hexagonal MoNiSb2 (space group P6_3/mmc, #194) was studied in DFT-PBEsol, where its elastic stiffness coefficient c33 equals 233.6 GPa, its elastic stiffness coefficient c44 equals 118.9 GPa, its Poisson's ratio νH in the Hill approximation equals 0.297, its speed of sound (longitudinal, polycrystalline) equals 5.065 km s⁻¹, its polycrystalline transverse sound velocity equals 2.723 km s⁻¹ and its Debye temperature ΘD from the average sound velocity equals 343.6 K. MgPd5Sn (space group P4/mmm) was studied in rVV10, where its elastic stiffness coefficient c33 equals 145.2 GPa, its elastic stiffness coefficient c44 equals 58.03 GPa, its Poisson's ratio νH in the Hill approximation equals 0.360, its speed of sound (longitudinal, polycrystalline) equals 4.318 km s⁻¹, its polycrystalline transverse sound velocity equals 2.020 km s⁻¹ and its Debye temperature ΘD from the average sound velocity equals 259.7 K. tetragonal CoPdSi (space group P4/nmm, #129) was studied in DFT-PBEsol, where its elastic stiffness coefficient c33 equals 339.8 GPa, its elastic stiffness coefficient c44 equals 72.43 GPa, its Poisson's ratio νH in the Hill approximation equals 0.346, its speed of sound (longitudinal, polycrystalline) equals 5.999 km s⁻¹, its polycrystalline transverse sound velocity equals 2.909 km s⁻¹ and its Debye temperature ΘD from the average sound velocity equals 420.9 K. Within DFT-PBEsol, In4GaN4As (space group I-4m2) is found to have an elastic stiffness coefficient c33 of 143.1 GPa, an elastic stiffness coefficient c44 of 28.75 GPa, a Poisson's ratio νH in the Hill approximation of 0.378, an empirical-model Hv of 4.646 GPa, a speed of sound (longitudinal, polycrystalline) of 4.873 km s⁻¹ and a polycrystalline transverse sound velocity of 2.160 km s⁻¹. tetragonal Cu8W (space group I4/mmm, #139) (lattice fixed to that of WNi8) was studied in DFT-r2SCAN, where its elastic stiffness coefficient c33 equals 315.6 GPa, its elastic stiffness coefficient c44 equals 137.6 GPa, its Poisson's ratio νH in the Hill approximation equals 0.387, its speed of sound (longitudinal, polycrystalline) equals 5.636 km s⁻¹, its polycrystalline transverse sound velocity equals 2.418 km s⁻¹ and its Debye temperature ΘD from the average sound velocity equals 366.6 K. trigonal Br6CdNi2 (space group P-31m, #162) was studied in DFT (LDA), where its elastic stiffness coefficient c33 equals 34.47 GPa, its elastic stiffness coefficient c44 equals 5.71 GPa and its Poisson's ratio νH in the Hill approximation equals 0.317. Within optPBE-vdW, Mg2SiTe4 (space group I-42m) is found to have an elastic stiffness coefficient c33 of 28.42 GPa, an elastic stiffness coefficient c44 of 16.57 GPa, a Poisson's ratio νH in the Hill approximation of 0.315, a speed of sound (longitudinal, polycrystalline) of 3.070 km s⁻¹, a polycrystalline transverse sound velocity of 1.597 km s⁻¹ and a Debye temperature ΘD from the average sound velocity of 162.3 K. tetragonal B2GeMgN4 (space group I-42m, #121) was studied in DFT-HSE06, where its elastic stiffness coefficient c33 equals 496.4 GPa, its elastic stiffness coefficient c44 equals 185.2 GPa, its Poisson's ratio νH in the Hill approximation equals 0.247, its speed of sound (longitudinal, polycrystalline) equals 10.47 km s⁻¹, its polycrystalline transverse sound velocity equals 6.068 km s⁻¹ and its Debye temperature ΘD from the average sound velocity equals 986.6 K. hexagonal O3Sc2 (space group P6_3/mmc, #194) (lattice fixed to that of Ga2O3) was studied in LC-ωPBE, where its elastic stiffness coefficient c33 equals 499.1 GPa, its elastic stiffness coefficient c44 equals 71.16 GPa, its Poisson's ratio νH in the Hill approximation equals 0.411, its speed of sound (longitudinal, polycrystalline) equals 10.14 km s⁻¹, its polycrystalline transverse sound velocity equals 3.936 km s⁻¹ and its Debye temperature ΘD from the average sound velocity equals 616.2 K. Experimentally, unstrained O3Sc2 (Ia-3) has a Poisson's ratio of 0.288 (polycrystal, 99.8% dense, ultrasonic pulse-echo), a longitudinal speed of sound of 8.803 km/s (polycrystal, 99.8% dense, ultrasonic pulse-echo) and a transverse speed of sound of 4.801 km/s (polycrystal, 99.8% dense, ultrasonic pulse-echo). tetragonal Ag5AsSc (space group P4/mmm, #123) was studied in DFT-r2SCAN, where its elastic stiffness coefficient c33 equals 109.0 GPa, its elastic stiffness coefficient c44 equals 25.54 GPa, its Poisson's ratio νH in the Hill approximation equals 0.386, its speed of sound (longitudinal, polycrystalline) equals 3.770 km s⁻¹, its polycrystalline transverse sound velocity equals 1.626 km s⁻¹ and its Debye temperature ΘD from the average sound velocity equals 204.0 K. rhombohedral In2S2Se (space group R-3m, #166) was studied in rev-vdW-DF2, where its elastic stiffness coefficient c33 equals 37.06 GPa, its elastic stiffness coefficient c44 equals 15.86 GPa and its Poisson's ratio νH in the Hill approximation equals 0.252. Within DFT-PBEsol, tetragonal CuGaNi2 (space group P4/mmm, #123) (lattice fixed to that of Ni2CuSn) is found to have an elastic stiffness coefficient c33 of 128.2 GPa, an elastic stiffness coefficient c44 of 67.56 GPa, a maximum atom-resolved spin moment of 0.000 μB, a Poisson's ratio νH in the Hill approximation of 0.271, a speed of sound (longitudinal, polycrystalline) of 4.454 km s⁻¹ and a polycrystalline transverse sound velocity of 2.495 km s⁻¹. tetragonal Ge3Mo4Ti (space group I4/mmm, #139) was studied in DFT-r2SCAN, where its elastic stiffness coefficient c33 equals 253.4 GPa, its elastic stiffness coefficient c44 equals 73.28 GPa, its Poisson's ratio νH in the Hill approximation equals 0.353, its speed of sound (longitudinal, polycrystalline) equals 5.483 km s⁻¹, its polycrystalline transverse sound velocity equals 2.616 km s⁻¹ and its Debye temperature ΘD from the average sound velocity equals 353.6 K. Within r2SCAN+D3(BJ), Hf2S3Te (space group P3m1) is found to have an elastic stiffness coefficient c33 of 35.60 GPa, an elastic stiffness coefficient c44 of 9.56 GPa and a Poisson's ratio νH in the Hill approximation of 0.221. Ta3MoC4 (space group I4/mmm) was studied in DFT-PBEsol, where its elastic stiffness coefficient c33 equals 778.0 GPa, its elastic stiffness coefficient c44 equals 169.2 GPa, its Poisson's ratio νH in the Hill approximation equals 0.238, its speed of sound (longitudinal, polycrystalline) equals 6.953 km s⁻¹, its polycrystalline transverse sound velocity equals 4.079 km s⁻¹ and its Debye temperature ΘD from the average sound velocity equals 609.9 K. Within DFT-PBEsol, hexagonal Au3BaNi2 (space group P6/mmm, #191) is found to have an elastic stiffness coefficient c33 of 198.3 GPa, an elastic stiffness coefficient c44 of 60.12 GPa, a Poisson's ratio νH in the Hill approximation of 0.326, a speed of sound (longitudinal, polycrystalline) of 3.761 km s⁻¹, a polycrystalline transverse sound velocity of 1.911 km s⁻¹ and a Debye temperature ΘD from the average sound velocity of 241.0 K. Within DFT-r2SCAN, rhombohedral F6InY (space group R-3, #148) is found to have an elastic stiffness coefficient c33 of 44.95 GPa, an elastic stiffness coefficient c44 of 27.91 GPa, a Poisson's ratio νH in the Hill approximation of -0.122, a speed of sound (longitudinal, polycrystalline) of 2.680 km s⁻¹, a polycrystalline transverse sound velocity of 1.996 km s⁻¹ and a Debye temperature ΘD from the average sound velocity of 246.8 K. rhombohedral AlBiHRb (space group R3m, #160) was studied in DFT-PBEsol, where its elastic stiffness coefficient c33 equals 38.13 GPa, its elastic stiffness coefficient c44 equals 11.70 GPa, its Poisson's ratio νH in the Hill approximation equals 0.247, its speed of sound (longitudinal, polycrystalline) equals 3.043 km s⁻¹, its polycrystalline transverse sound velocity equals 1.763 km s⁻¹ and its Debye temperature ΘD from the average sound velocity equals 191.1 K. Within DFT-PBEsol, tetragonal CaRh2Sn7 (space group I4/mmm, #139) is found to have an elastic stiffness coefficient c33 of 109.8 GPa, an elastic stiffness coefficient c44 of 21.51 GPa, a Poisson's ratio νH in the Hill approximation of 0.355, a speed of sound (longitudinal, polycrystalline) of 3.777 km s⁻¹, a polycrystalline transverse sound velocity of 1.790 km s⁻¹ and a Debye temperature ΘD from the average sound velocity of 211.3 K. tetragonal C4CrV3 (space group P4/mmm, #123) was studied in HSEsol, where its elastic stiffness coefficient c33 equals 782.0 GPa, its elastic stiffness coefficient c44 equals 223.0 GPa, its Poisson's ratio νH in the Hill approximation equals 0.222, its speed of sound (longitudinal, polycrystalline) equals 10.61 km s⁻¹, its polycrystalline transverse sound velocity equals 6.338 km s⁻¹ and its Debye temperature ΘD from the average sound velocity equals 1028 K. Within DFT-r2SCAN, tetragonal CuMo8 (space group I4/mmm, #139) is found to have an elastic stiffness coefficient c33 of 427.4 GPa, an elastic stiffness coefficient c44 of 85.45 GPa, a Poisson's ratio νH in the Hill approximation of 0.349, a speed of sound (longitudinal, polycrystalline) of 6.011 km s⁻¹, a polycrystalline transverse sound velocity of 2.896 km s⁻¹ and a Debye temperature ΘD from the average sound velocity of 390.5 K. Within DFT-HSE06, CuInSTe (space group R3m) is found to have an elastic stiffness coefficient c33 of 96.50 GPa, an elastic stiffness coefficient c44 of 19.20 GPa, a Poisson's ratio νH in the Hill approximation of 0.356, a speed of sound (longitudinal, polycrystalline) of 3.842 km s⁻¹, a polycrystalline transverse sound velocity of 1.819 km s⁻¹ and a Debye temperature ΘD from the average sound velocity of 205.5 K. Within DFT-PBEsol, BaSrO2 (space group P4/mmm) is found to have an elastic stiffness coefficient c33 of 154.9 GPa, an elastic stiffness coefficient c44 of 42.19 GPa, a Poisson's ratio νH in the Hill approximation of 0.270, a speed of sound (longitudinal, polycrystalline) of 5.069 km s⁻¹, a polycrystalline transverse sound velocity of 2.846 km s⁻¹ and a Debye temperature ΘD from the average sound velocity of 354.1 K. tetragonal Bi3ClO4 (space group P4/mmm, #123) (lattice fixed to that of Bi3O4Br) was studied in DFT-r2SCAN, where its elastic stiffness coefficient c33 equals 69.74 GPa, its elastic stiffness coefficient c44 equals 10.00 GPa and its Poisson's ratio νH in the Hill approximation equals 0.310.